crystal	symmetry	functional	ΔHf [eV atom⁻¹]	experimental value
CsRbK2Pd2P4	Amm2	r2SCAN+rVV10	-0.65	-
AsFeO4	Cmmm, No. 65	r2SCAN+U	-1.50	AsFeO4 (P21/c): formation enthalpy = -899 kJ/mol (298.15 K, calorimetry)
GaN	P42/mnm, No. 136	DFT-r2SCAN	-0.58	GaN (P63mc): formation enthalpy = -37.7 kcal/mol (N2 equilibrium pressure)
MgO5Sn2	Cmcm, No. 63	DFT-HSE06	-1.93	-